Computed values

Q: What does PBEsol give for the (10-11) surface of 3R-CaSi2 (R-3m) (12.9 Å film)?
A: The DOS within ~0.2 eV of E_F is 0.414 states/eV per atom.

Q: What does LDA give for the neutral Si vacancy (next to 1 Ge and 3 Si) in GeSi₃ (Cmcm, no. 63) (supercell of 32 atoms, under silicon-rich conditions) (remark: doubtful: it includes the strain energy of another functional's geometry)?
A: The E_form is 3.29 eV.

Task: estimate the PBE+D3(BJ) result for a neutral Si antisite on the C site (site 1 of 3) in SnSi₄C₅ (I4̄m2, no. 119) (50-atom supercell, elemental reference states) (remark: doubtful: it includes the strain energy of another functional's geometry).
Answer: E_form 2.82 eV

Q: What does PBEsol give for a neutral Mo antisite on the Nb site in NbMoN₂ (P6̄m2, no. 187) (calculated in a cell of 36 atoms)?
A: The DOS within ~0.4 eV of E_F is 0.434 states/eV per atom.

Task: estimate the PBE result for AgCu₃O₂ (R3̄m, no. 166).
Answer: a-axis lattice constant 5.708 Å, cell length c 9.360 Å, density 6.234 g cm⁻³, average nearest-neighbor distance ⟨d_NN⟩ 1.918 Å and shortest interatomic distance 1.844 Å

Task: estimate the PET-OMat-S (machine-learned potential) result for the Zr₂AlN MAX phase (101̄0) surface (8.5 Å thick).
Answer: specific surface energy 1.89 J m⁻²

Task: estimate the PBE result for CoAs (Pnma).
Answer: a-axis lattice constant 5.260 Å, b 3.499 Å and cell length c 5.854 Å
Measurements on it find a = 5.286, b = 3.488, c = 5.867 Å (diffraction, on the paper's own axes).

Task: estimate the PBE result for the (010) surface of TaNbN2 (Imm2) (7.2 Å film).
Answer: work function φ 4.82 eV

Task: estimate the PBEsol result for the InGaN₂ (0 1 0) surface (Cm, no. 8) (5.0 Å thick).
Answer: ionization potential 5.38 eV

Q: What does r²SCAN give for the neutral Ge vacancy (site 1 of 3) in SiGe₇ (P4̄2m, no. 111) ((001) biaxial strain ε = -1.5%, 32-atom cell, Ge-rich limit) (remark: doubtful: it includes the strain energy of another functional's geometry)?
A: The E_form is 3.34 eV.

Q: What does PET-MAD-S 1.6+D3(BJ) (machine-learned potential) give for NaCl-type LiH?
A: The V/N is 7.6 Å³ per atom.
In the lab, LiH (Fm-3m) shows a volume of 8.16 Å³/atom (diffraction).

Q: What does r²SCAN give for the neutral Si vacancy (4-fold site) in LaIrSi₃ (I4mm, no. 107) (25-atom supercell, elemental reference states)?
A: The E_form is 2.15 eV.

Task: estimate the r²SCAN result for Cl replacing O (2-fold site) in wolframite-type ZnWO₄ (substitution level 1/16) (remark: doubtful).
Answer: largest single-site spin moment (m_max) 0.333 μB

Task: estimate the PBEsol result for the neutral O vacancy (site 2 of 3) in SiO₂ (Ima2, no. 46) (calculated in a cell of 36 atoms).
Answer: mean radial shift ⟨Δr⟩ of the defect's first neighbours (negative if inward) -0.303 Å and maximum change in position of a host atom 0.379 Å

Q: What does PBE give for the (11-20) surface of α-Ta2C (P-3m1) (6.2 Å film) (remark: doubtful: it includes the strain energy of another functional's geometry)?
A: The specific surface energy is 3.64 J m⁻².

Task: estimate the rVV10 result for the neutral As vacancy (site 3 of 3) in InAlPAs (P3m1, no. 156) (calculated in a cell of 36 atoms) (remark: doubtful).
Answer: total spin magnetic moment of the cell 0.332 μB and largest single-site spin moment (m_max) 0.022 μB